With HSE06, we obtain for LiSrHfNbO6 in F-43m a ρ of 5.934 g/cc, a nearest-neighbor distance averaged over all atoms of 2.148 Å, a unit cell dimension a of 8.026 Å and a ⟨dNN⟩ (Li site, 12-fold coordination) of 2.838 Å.
Calculations on AlNiTaW in F-43m with r2SCAN yield a ρ of 12.56 g/cc, a nearest-neighbor distance averaged over all atoms of 2.684 Å, a unit cell dimension a of 6.199 Å and a ⟨dNN⟩ (W site, 8-fold coordination) of 2.684 Å.
With r2SCAN, we obtain for N4Na2TiW in I-4 a ρ of 4.700 g/cc, a nearest-neighbor distance averaged over all atoms of 2.019 Å, a unit cell dimension a of 5.254 Å, a unit-cell parameter c of 8.542 Å and a ⟨dNN⟩ (Na site, 4-fold coordination) of 2.470 Å.
Calculations on Ga2RuTi6 in P-62m with r2SCAN yield a ρ of 5.978 g/cc, a nearest-neighbor distance averaged over all atoms of 2.639 Å, a unit cell dimension a of 7.418 Å, a unit-cell parameter c of 3.076 Å and a ⟨dNN⟩ (Ru site, 6-fold coordination) of 2.505 Å.
Calculations on FeIY in P-3m1 with r2SCAN+D3(BJ) yield a ρ of 5.720 g/cc, a nearest-neighbor distance averaged over all atoms of 2.790 Å, a unit cell dimension a of 3.942 Å, a unit-cell parameter c of 11.72 Å and a ⟨dNN⟩ (Fe site, 3-fold coordination) of 2.278 Å.
Calculations on AgIn in Pm-3m with r2SCAN yield a ρ of 8.923 g/cc, a nearest-neighbor distance averaged over all atoms of 2.997 Å, a unit cell dimension a of 3.461 Å and a minimum pair distance r_min around Ag sites of 2.997 Å.
With r2SCAN, we obtain for NiPdV6 in Pm-3 a ρ of 7.447 g/cc, a nearest-neighbor distance averaged over all atoms of 2.392 Å, a unit cell dimension a of 4.717 Å and a ⟨dNN⟩ (Ni site, 12-fold coordination) of 2.626 Å.
Measurements on unstrained CaO (Fm-3m) find a density of 3.32 g/cm³ (theoretical density). Calculations on B1 CaO ((110) biaxial strain, ε = -3.6%) with HSE06 yield a ρ of 3.549 g/cc, a nearest-neighbor distance averaged over all atoms of 2.313 Å, a shortest center-to-vertex distance in the O coordination polyhedron of 2.313 Å, a maximum distance from O to its first-shell neighbors of 2.384 Å and a perpendicular strain ε⊥ along the (110) normal of 2.238 %.
Calculations on Ni4PtSr in P-6m2 with PBEsol yield a ρ of 9.623 g/cc, a nearest-neighbor distance averaged over all atoms of 2.531 Å, a unit cell dimension a of 5.102 Å, a unit-cell parameter c of 3.961 Å and a first-shell ⟨d⟩ at the Ni site of 2.495 Å.
With r2SCAN, we obtain for MgSeTe3Zn3 in Amm2 a ρ of 5.006 g/cc, a nearest-neighbor distance averaged over all atoms of 2.599 Å, a unit cell dimension a of 4.300 Å, a cell parameter along the b axis of 8.623 Å, a unit-cell parameter c of 12.21 Å and a ⟨dNN⟩ (Mg site, 4-fold coordination) of 2.706 Å.
Calculations on Ni3Ir2Si5 in C2/m with r2SCAN yield a ρ of 9.396 g/cc, a nearest-neighbor distance averaged over all atoms of 2.317 Å, a unit cell dimension a of 13.29 Å, a cell parameter along the b axis of 3.622 Å, a unit-cell parameter c of 5.337 Å and a β (conventional cell) of 105.3 deg.
When CdCl2O2Pb2 (C2/m) is measured, a = 12.392, b = 3.804, c = 7.658 Å (on the paper's own axes). With r2SCAN+rVV10, we obtain for CdCl2O2Pb2 in C2/m a ρ of 6.954 g/cc, a nearest-neighbor distance averaged over all atoms of 2.367 Å, a unit cell dimension a of 12.34 Å, a cell parameter along the b axis of 3.814 Å, a unit-cell parameter c of 7.677 Å and a β (conventional cell) of 123.6 deg.
Calculations on CSiSn2 in R3m with r2SCAN yield a ρ of 5.848 g/cc, a nearest-neighbor distance averaged over all atoms of 2.327 Å, a unit cell dimension a of 3.276 Å, a unit-cell parameter c of 50.89 Å and a ⟨dNN⟩ (Sn site, 4-fold coordination) of 2.892 Å.
Calculations on Ru4Ti3V in P4/mmm with PBEsol yield a ρ of 8.948 g/cc, a nearest-neighbor distance averaged over all atoms of 2.616 Å, a unit cell dimension a of 3.027 Å, a unit-cell parameter c of 12.13 Å and a first-shell ⟨d⟩ at the Ru site of 2.731 Å.
Calculations on Ge2Zr in P6_222 with r2SCAN yield a ρ of 7.230 g/cc, a nearest-neighbor distance averaged over all atoms of 2.783 Å, a unit cell dimension a of 5.155 Å, a unit-cell parameter c of 7.082 Å and a ⟨dNN⟩ (Ge site, 14-fold coordination) of 3.070 Å.
With r2SCAN, we obtain for AlBaO3 in Pm-3m a ρ of 5.901 g/cc, a nearest-neighbor distance averaged over all atoms of 2.117 Å, a unit cell dimension a of 3.909 Å and a ⟨dNN⟩ (Al site, 6-fold coordination) of 1.955 Å.